crystal & symmetry & system & method & remark & result & lab value \\
\hline
AgZn2InS4 & I-42m & substitutional Sb on the Zn site, site fraction 1/10 & r2SCAN & - & total spin magnetic moment of the cell 1 μ_B; maximum atom-resolved spin moment 0.319 μ_B & - \\
CsTlZn2Sb2 & P-3m1 & (11-20) surface, 11.3 Å film & PBEsol+U & - & IP 3.61 eV & - \\
MgYIr4 & F-43m & neutral antisite Mg on the Ir sublattice, 24 atoms per supercell & HSE06 & - & density of states within about 0.4 eV of the Fermi energy 0.485 states/eV per atom & - \\
In2Ga2SSe3 & Pm & sheet, 2 layers & r2SCAN+D3(BJ) & doubtful & EA 4.35 eV & - \\
TaRhSi & Pnma & - & PET-OMat-S (machine-learned potential) & - & atomic volume 14.8 A^3/atom & volume 14.51 Å³/atom (diffraction) \\
U2Co2In & P4/mbm & - & r2SCAN & - & unit-cell parameter a 7.386 Å; c-axis length 3.251 Å & a = 7.361 Å (X-ray diffraction) \\
AgHS & Ama2 & (110)-oriented surface, 10.8 Å slab & TPSS & doubtful: it includes the strain energy of another functional's geometry & specific surface energy 0.05 J m-2 & - \\
lithium niobate (LiNbO3) & Pm & substitutional P on the O site (2-fold site), site fraction 1/18 & HSE06 & - & calculated largest eigenvalue gap in the neighborhood of the Fermi level 1.420 eV; calculated energy gap between occupied and unoccupied states 1.420 eV; total spin magnetic moment of the cell 1 μ_B; maximum atom-resolved spin moment 0.337 μ_B & undoped LiNbO3 (R3c): band gap 4.0 eV (approximate) \\
Y2PtTe & R-3m & (11-20)-oriented surface, 10.2 Å slab & HISS & doubtful: it includes the strain energy of another functional's geometry & specific surface energy 0.97 J m-2 & - \\
ScPdZn4 & F-43m & neutral Sc-site vacancy, 24 atoms per supercell, pure elements as reference & r2SCAN & - & defect formation energy 1.08 eV & - \\
CsMg4PAs2 & P4/mmm & neutral P interstitial, 32 atoms per supercell & PBEsol & - & maximum atomic displacement in the host lattice 0.170 Å & - \\
Y2Sc4AsS5 & P1 & - & r2SCAN+SOC & - & atomic volume 19.4 A^3/atom & - \\
Pt2B & P63/mmc & Ni substituting for Pt, 1 in 16 & PBEsol+DMFT & - & largest persistent d-electron local moment in the paramagnet 0.107 μ_B; maximum instantaneous local moment of a d shell 1.020 μ_B & - \\
ZrO2 & P42/nmc & Sn substituting for Zr, 1 in 16 & r2SCAN & - & substitution energy 6.04 eV & - \\
Sc4CoPd2Zn & R-3m & neutral Sc vacancy (next to 1 Co, 4 Pd, 6 Sc and 3 Zn), 32-atom cell, from the pure elements & PBEsol & - & defect formation energy 2.17 eV & - \\
SrPd2Ga5 & Immm & substitutional La on the Sr site, site fraction 1/4 & PET-MAD-S 1.6 (machine-learned potential) & - & substitution energy -0.66 eV & - \\
Y2Ga2Se & R-3m & substitutional S on the Se site, site fraction 1/7 & HSE06 & - & density of states within about 0.4 eV of the Fermi energy 0.188 states/eV per atom & - \\
Nb3IrPt2 & P4/mmm & (101)-oriented surface, 8.2 Å slab & HSE06 & - & work function 4.50 eV & - \\
Pd2AgSn4 & R-3m & - & r2SCAN & doubtful & density of states within about 0.2 eV of the Fermi energy 0.358 states/eV per atom & - \\
MgCu2SiSe3Te & Cm & (010)-oriented surface, 8.2 Å slab & HSE06 & - & specific surface energy 0.44 J m-2 & - \\
α-Cs2CdI4 & P21/m & Ca substituting for Cd, 1 in 4 & PBEsol & - & calculated largest eigenvalue gap in the neighborhood of the Fermi level 2.933 eV; calculated energy gap between occupied and unoccupied states 2.933 eV & - \\
Cd4HgSTe4 & R3m & substitutional Se on the S site, site fraction 1/4 & r2SCAN & - & unit-cell parameter a 4.556 Å; c-axis length 55.72 Å; average distance from the dopant site to its 4 nearest neighbors 2.743 Å; change in average atomic volume 0.577 % & - \\
LiCoC4O4 & P-43m & substitutional B on the C site, 25% B-doped & PBEsol+DMFT & - & largest persistent d-electron local moment in the paramagnet 0.275 μ_B; maximum instantaneous local moment of a d shell 1.313 μ_B & - \\
CsLiMnTe2 & I-4m2 & Cr substituting for Mn, 1 in 5 & HSE06 & not the ground state & calculated energy gap between occupied and unoccupied states 1.273 eV; total spin magnetic moment of the cell 24 μ_B; maximum atom-resolved spin moment 4.638 μ_B & - \\